compound & space group & case & theory & result & experiment \\
\hline
tetragonal HfO$_{3}$Sr & I4/mcm & - & PBE0 & computed lowest direct bandgap 6.55 eV; volumetric mass density 7.62 g cm⁻³; energy relative to competing phases 8 meV per atom & HfO3Sr (Pnma): band gap 6.1 eV (film, spectroscopic ellipsometry); HfO3Sr (perovskite): density 7.74 g/cm³ (from unit-cell volume) \\
Mn2WSi & Fm-3m & - & DFT-PBE & modulus of rigidity 132 GPa; Young's modulus 341 GPa & - \\
AsAuN$_{3}$Ta$_{5}$ & P3m1 & spin polarization neglected & DFT-r2SCAN & computed E$_{g}$ 0.00 eV & - \\
Os$_{3}$Ta$_{3}$V$_{2}$ & Pmm2 & - & DFT-r2SCAN & formation enthalpy -0.31 eV/atom & - \\
BaCd$_{2}$Sb$_{2}$ & I4/mmm & - & HSEsol & formation enthalpy -0.61 eV/atom & - \\
Al$_{6}$Fe$_{6}$Sc & Immm & - & DFT-r2SCAN & volumetric mass density 5.04 g cm⁻³; E$_{coh}$ 4.46 eV/atom & - \\
C$_{5}$CaTa$_{4}$ & R$\bar{3}$m & - & DFT-r2SCAN & volumetric mass density 11.48 g cm⁻³; E$_{coh}$ 7.73 eV/atom; DOS at the Fermi level 0.189 per eV per atom & - \\
F$_{4}$FeRb & Pbcm & - & r2SCAN+U & total magnetic moment per atom 0.00 μ_B/atom & - \\
Cs2IBr5 & P21/m & - & r2SCAN+rVV10 & volumetric mass density 4.24 g cm⁻³; energy relative to competing phases -2 meV per atom; E$_{coh}$ 2.42 eV/atom & - \\
CGd$_{2}$Re$_{2}$Si$_{2}$ & C2/m & - & DFT-r2SCAN & V/N 17.4 Å³ per atom & - \\
Tl2PbO2 & R-3m & - & DFT-PBEsol & V/N 20.5 Å³ per atom & - \\
inverse perovskite CInSc$_{3}$ & - & - & DFT-r2SCAN & volumetric mass density 4.64 g cm⁻³; energy relative to competing phases -177 meV per atom; E$_{coh}$ 5.23 eV/atom; DOS at the Fermi level 0.07 per eV per atom & - \\